* KSnAs (space group P6_3mc): r2SCAN meta-GGA atomic volume 32 Å^3/atom; vs measured: volume 31.13 Å³/atom (diffraction)
* LiCa2IBr2ClF (space group P21/m): r2SCAN+rVV10 atomic volume 25 Å^3/atom
* cesium auride (space group Cmmm): r2SCAN+rVV10 atomic volume 36 Å^3/atom; vs measured: CsAu (Pm-3m): volume 38.60 Å³/atom (293 K, diffraction)
* Nb11W2InSe2 (space group P4/mmm): r2SCAN meta-GGA atomic volume 19 Å^3/atom
* ThZrO4 (space group C2/c): r2SCAN meta-GGA atomic volume 14 Å^3/atom
* Sr16Bi8Sc6InRhO48 (space group P-1): r2SCANh atomic volume 14 Å^3/atom
* Li17Zr9N18 (space group P3m1): r2SCAN meta-GGA atomic volume 10 Å^3/atom
* Ta7Nb2Au4C6 (space group P2/m): r2SCAN meta-GGA atomic volume 14 Å^3/atom
* Al2GeSe2 (space group P-3m1): HSE06+D3 atomic volume 24 Å^3/atom
* Bi16HgZr15O56 (space group P1): r2SCAN meta-GGA atomic volume 15 Å^3/atom
* MgAl4ON4 (space group R3m): HSE06+D3 atomic volume 10 Å^3/atom
* YZrGe2 (space group Cmcm): r2SCAN+rVV10 atomic volume 21 Å^3/atom